Calculations on WFeSi (space group Cmcm) with r2SCAN yield a V/N of 12.3 A^3/atom.
Calculations on TaC (tantalum carbide) (space group P6_3/mmc) with r2SCAN yield a V/N of 11.1 A^3/atom. Measurements on TaC (Fm-3m) find a volume of 11.04 Å³/atom (diffraction).
Calculations on AlAgSiS4 (space group I-4) with PBE yield a V/N of 21.9 A^3/atom.
Calculations on Y2ZnSb4 (space group I-4m2) (no spin) with r2SCAN yield a V/N of 26.6 A^3/atom.